- monoclinic AlNbO4 (C2/m): HSE lattice constant a 12.11 angstrom, cell length b 3.761 angstrom, c-axis lattice parameter 6.456 angstrom, conventional unit cell angle β 107.7 degrees [measured: a = 12.156, b = 3.735, c = 6.489 Å (X-ray powder diffraction, on the paper's own axes)]
- Fe2 S6 Se9 Zn13 (No. 1), far pair: r²SCAN+rVV10 (remark: doubtful: the reference from which the result counts may be unsound) binding energy Eb of the defect pair (negative for attraction) -0.018 eV
- La2CoNiO6 (R-3), (11-20) surface, 5.4 Å film: PBEsol+DMFT largest long-lived d-shell local moment in the paramagnetic state 3.095 Bohr magnetons, largest instantaneous d-shell moment m_inst 3.232 Bohr magnetons
- Co1 Ge1 Mn1 (No. 194), (101̄0)-oriented surface, 10.4 Å film: DFT-LDA DOS within ~0.2 eV of EF 0.939 states/eV per atom, spin polarisation near the Fermi level -15.12 %, highest spin moment of any atom 2.613 Bohr magnetons
- Y4Ru4Ga (C2/m): r²SCAN volume 21.3 A^3/atom
- Al1 Mn1 Si1 (No. 107): optPBE-vdW Hill shear modulus 129.3 GPa, E_Hill 306.9 GPa, stiffness matrix element C11 298.4 GPa, stiffness matrix element C12 93.17 GPa, stiffness matrix element C13 105.3 GPa
- HfZrVSe6 (R3): MACE-MPA-0 (machine-learned potential) (remark: doubtful: it includes the strain energy of another functional's geometry) enthalpy of mixing ΔH_mix from the R3̄ end members Zr₂VSe₆ and Hf₂VSe₆ 1.286 meV per atom
- ordered Hf₀.₅Ti₀.₅Pd₂ (No. 65): HSE (remark: doubtful: it includes the strain energy of another functional's geometry) enthalpy of mixing ΔH_mix from the I4/mmm end members TiPd₂ and HfPd₂ 10.43 meV per atom